| Crystal | Symmetry | Case | Functional | Result | lab value |
|---|---|---|---|---|---|
| K2 Np1 O6 Sc2 | #12 | - | r2SCAN shifted to the HSE06 gap | static refractive index n(0) 1.81; ε∞ 3.27; index of refraction n for 589 nm light 1.84; long-wavelength refractive-index anisotropy 0.143; birefringence at a wavelength of 589 nm 0.157; Abbe's number 38 | - |
| Cr3 Ga1 Te6 | #156 | - | r2SCAN+rVV10 | elastic constant C11 75.5 GPa; elastic constant C12 34.2 GPa; elastic constant C13 30.3 GPa; elastic constant C33 74.6 GPa; elastic constant C44 17.4 GPa; elastic constant C14 -3.5 GPa | - |
| Ir2 N1 Zr6 | #14 | - | r²SCAN | ΔHf -0.9 eV/atom | - |
| Cu₃Fe₄CmO₁₂ | #204 | - | r2SCAN+U | distance to the convex hull 8 meV per atom; density ρ 7.00 g/cm³; total magnetic moment 0.00 μB per formula unit; ΔHf (incl. SOC) -1.584 eV/atom | - |
| DyNiIn2 | Cmcm | - | r²SCAN | bulk modulus B 91 GPa | - |
| Ge1 Ir4 La2 Sb3 | #115 | recoil-free γ-ray resonance absorption by antimony-121 | r²SCAN | mean isomer shift δ with respect to InSb 2.56 mm/s | - |
| Au2 Ir1 Sr8 | #12 | - | r2SCAN+rVV10 | ωp 2.22 eV; RMS Fermi velocity 3.44 ×10⁵ m/s; ρλ 36.6 ×10⁻¹⁶ Ω m²; plasma frequency along the direction where it is lowest 1.91 eV; largest intraband plasma frequency 2.44 eV; electrical resistivity times electron mean free path (ρ·λ) for transport along the best axis 31.7 ×10⁻¹⁶ Ω m² | - |
| C₁₄H₁₂CdN₈S₂ | #15 | - | HSE06 | calculated E_gap 4.6 eV | - |
| Al4 Ca3 O10 Zn1 | #29 | - | HSE06 | calculated minimum vertical gap between the valence and conduction bands 5.38 eV; calculated band gap with SOC 5.38 eV | - |
| NaBi3O4Cl2 | Amm2 | - | HSE06 | calculated minimum vertical gap between the valence and conduction bands 3.78 eV; calculated band gap with SOC 3.11 eV; calculated Eg^dir (with SOC) 3.53 eV | NaBi3O4Cl2 (alloy, I4/mmm): band gap = 3.04 eV (UV-vis diffuse reflectance) |
| NbRh3Zn2 | P4/mmm | - | r²SCAN | average volume per atom 14 Å^3/atom | - |
| H8 K3 Mo1 | #121 | - | HSE06 | calculated E_gap 3.0 eV | - |
| Co1 Ni5 Sc6 | #65 | - | r²SCAN | ⟨q_Bader⟩(Sc) 1.48 e; ⟨q_Bader⟩(Co) -1.37 e; ⟨q_Bader⟩(Ni) -1.50 e | - |
| Mo1 Si2 Ti8 | #12 | - | r²SCAN | electric field gradient (EFG) Vzz at molybdenum nuclei -12.6 ×10²¹ V/m²; ηQ(Mo) 0.19; Mo NQCC (absolute value) 6.70 MHz; highest-frequency Mo NQR line 2.00 MHz; electric field gradient (EFG) Vzz at silicon nuclei 1.74 ×10²¹ V/m²; ηQ(Si) 0.50 | - |
| Zr10Al6O | P-31m | - | r²SCAN | ⟨q_Bader⟩(Zr) 0.95 e; ⟨q_Bader⟩(Al) -1.34 e; ⟨q_Bader⟩(O) -1.48 e | - |
| Al1 H6 Rb3 | #225 | - | r²SCAN | Rb 4p orbital occupancy per atom 6.0; occupied Rb 4p band centre relative to the VBM -10.81 eV; Al 3p orbital occupancy per atom 2.2; occupied Al 3p band centre relative to the VBM -2.24 eV; H 1s orbital occupancy per atom 1.4; occupied H 1s band centre relative to the VBM -1.61 eV | - |
| Pd3 S2 | #15 | - | r²SCAN | maximum ρλ over the transport axes 36.8 ×10⁻¹⁶ Ω m² | - |
| tetratin triphosphide | #166 | - | r²SCAN | Fermi-level density of states 0.24 per eV per atom | - |
| PtCuAuZn | Pmmm | - | r²SCAN | ⟨q_Bader⟩(Pt) -0.58 e; ⟨q_Bader⟩(Cu) 0.33 e; ⟨q_Bader⟩(Au) -0.42 e; ⟨q_Bader⟩(Zn) 0.66 e | - |
| MgRuBi | P4/nmm | - | r²SCAN | average volume of magnesium atoms by Bader partitioning 6.6 Å³; average volume of ruthenium atoms by Bader partitioning 22.5 Å³; average volume of bismuth atoms by Bader partitioning 33.3 Å³ | - |
| Ag1 In1 Zn6 | #25 | - | r²SCAN | NN Zn–Zn separation 2.59 angstrom; Ag–Zn nearest-neighbor distance 2.73 angstrom; Zn–In nearest-neighbor distance 2.77 angstrom | - |
| C2 Hf4 O1 | #12 | - | r²SCAN | ΔHf -1.4 eV/atom | - |
| RbAg3Cd(CN)6 | P312 | - | r²SCAN | average volume of rubidium atoms by Bader partitioning 27.7 Å³; average volume of silver atoms by Bader partitioning 25.9 Å³; average volume of cadmium atoms by Bader partitioning 14.9 Å³; average volume of carbon atoms by Bader partitioning 14.1 Å³; average volume of nitrogen atoms by Bader partitioning 21.3 Å³ | - |
| C₉H₆AuClN₃PS₃ | #2 | - | r2SCAN+rVV10 | electric field gradient (EFG) Vzz at phosphorus nuclei -7.39 ×10²¹ V/m²; ηQ(P) 0.08; electric field gradient (EFG) Vzz at chlorine nuclei 15.7 ×10²¹ V/m²; ηQ(Cl) 0.08; Cl NQCC (absolute value) 31.0 MHz; highest-frequency Cl NQR line 15.5 MHz | - |